{"compound": "SnGa2CdO6", "space_group": "C2/c, no. 15", "method": "r2SCAN meta-GGA", "calculated largest eigenvalue gap in the neighborhood of the Fermi level [eV]": 2.204, "calculated gap between the highest occupied and lowest unoccupied levels [eV]": 2.204}
{"compound": "AuHS", "space_group": "Aem2, no. 39", "system": "sheet, 3-layer", "method": "vdW-DF3-opt2", "conduction band minimum below the vacuum level [eV]": 3.18}
{"compound": "Ga2In2SSe3", "space_group": "P1, no. 1", "system": "point defect Va_Se× (site 4 of 6), 32 atoms/cell", "method": "HSE06+D3(BJ)", "calculated largest eigenvalue gap in the neighborhood of the Fermi level [eV]": 1.182, "calculated gap between the highest occupied and lowest unoccupied levels [eV]": 1.182}
{"compound": "Nb3Ta13", "space_group": "Amm2, no. 38", "system": "point defect Va_Ta× (site 5 of 7), 32-atom supercell, Nb-rich conditions", "method": "N12", "remark": "doubtful: it includes the strain energy of another functional's geometry", "formation energy E_f [eV]": 3.22}
{"compound": "LaFe3Ge2", "space_group": "P63/mmc", "method": "r2SCAN+rVV10", "density of states within about 0.4 eV of the Fermi energy [states/eV per atom]": 0.624, "spin polarisation of the electronic states near the Fermi level [%]": -26.47, "maximum local spin moment [Bohr magnetons]": 2.834}
{"compound": "Rb3KZn2Sn2", "space_group": "Pm", "method": "PET-OMat-S (machine-learned potential)", "compression modulus [GPa]": 12}
{"compound": "wadsleyite (Mg2SiO4)", "space_group": "Imma", "system": "Bi substituting for Mg (site 1 of 3), 1 in 8", "method": "r2SCAN+D3(BJ)", "energy of substitution [eV]": 8.54}
{"compound": "CuPdHf6", "space_group": "C2/m, no. 12", "method": "BEEF-vdW", "density of states within about 0.4 eV of the Fermi energy [states/eV per atom]": 0.890}
{"compound": "MgHf2C", "space_group": "R-3m", "method": "TM", "density of states within about 0.2 eV of the Fermi energy [states/eV per atom]": 0.459, "Fermi velocity averaged over the Fermi surface [10⁵ m/s]": 3.680}
{"compound": "CuRhHf4", "space_group": "P4/mmm, no. 123", "system": "point defect Rh_Hf× (next to 9 Hf and 4 Rh), vs. pure elements, 24 atoms/cell", "method": "mBEEF", "remark": "doubtful: it includes the strain energy of another functional's geometry", "formation energy E_f [eV]": 0.34}
{"compound": "Pt3Al", "space_group": "Pm-3m", "method": "GGA-PBEsol", "density of states within about 0.4 eV of the Fermi energy [states/eV per atom]": 0.581}
{"compound": "Ga2PdPtCa", "space_group": "P4/nmm, no. 129", "system": "(1 0 0) surface plane, film 4.1 angstroms in thickness", "method": "r2SCAN meta-GGA", "surface formation energy [J m⁻²]": 1.08}
{"compound": "PtSr2H4", "space_group": "I4/mmm, no. 139", "system": "point defect Rh_Pt, 1/5 substitution", "method": "PET-OMat-S (machine-learned potential)", "energy of substitution [eV]": 1.79}
{"compound": "Cd2Hg2S3Se", "space_group": "Pm", "method": "Stillinger-Weber (force field)", "atomic volume [Å³ per atom]": 25.7}
{"compound": "tetragonal strontium titanium oxide", "method": "GGA-PBEsol", "calculated largest eigenvalue gap in the neighborhood of the Fermi level [eV]": 1.968, "calculated gap between the highest occupied and lowest unoccupied levels [eV]": 1.968, "measured": "band gap 3.25 eV (perovskite, single crystal, 8 K, time-gated photoluminescence)"}
{"compound": "Sn3AlIr4La2", "space_group": "P-4m2, no. 115", "system": "point defect Al_Ir× (site 3 of 3), vs. pure elements, 30 atoms/cell", "method": "vdW-DF-C09", "remark": "doubtful: it includes the strain energy of another functional's geometry", "formation energy E_f [eV]": 0.46}
{"compound": "Pd8Fe2Cr", "space_group": "C2/m, no. 12", "method": "r2SCAN+rVV10", "remark": "not the ground state", "density of states within about 0.4 eV of the Fermi energy [states/eV per atom]": 0.824, "spin polarisation of the electronic states near the Fermi level [%]": -6.77, "maximum local spin moment [Bohr magnetons]": 3.545}
{"compound": "RuO2", "space_group": "P42/mnm", "system": "(100) surface, 11.2 Å film", "method": "r2SCAN meta-GGA", "E_vac − EF [eV]": 5.82, "measured": "RuO2 (P42/mnm): work function 5 eV (approximate, electrode)"}
{"compound": "CuPd2Mg5", "space_group": "Pbam, no. 55", "system": "point defect Ca_Mg (13-fold site), 1/20 substitution", "method": "r2SCAN+rVV10", "energy of substitution [eV]": 0.49}
{"compound": "La4Y2C3Se3", "space_group": "C2/m", "method": "HSE06 hybrid DFT", "remark": "doubtful", "electron band mass [mₑ]": 0.19}
{"compound": "GaZn2Ti3", "space_group": "Cmmm, no. 65", "system": "(1 0 0) surface plane, film 4.0 angstroms in thickness", "method": "HSE06 hybrid DFT", "E_vac − EF [eV]": 3.80}
{"compound": "GaCuZr", "space_group": "P-6m2, no. 187", "method": "r2SCAN meta-GGA", "length of lattice vector a [angstrom]": 4.163, "lattice parameter c [angstrom]": 6.598}
{"compound": "BeHg3Te2S2", "space_group": "Amm2", "method": "r2SCAN+D3(BJ)", "formation energy [eV/atom]": -0.24}
{"compound": "SrCaPtLi", "space_group": "Cm", "method": "r2SCAN-L", "calculated band-gap energy [eV]": 0.00}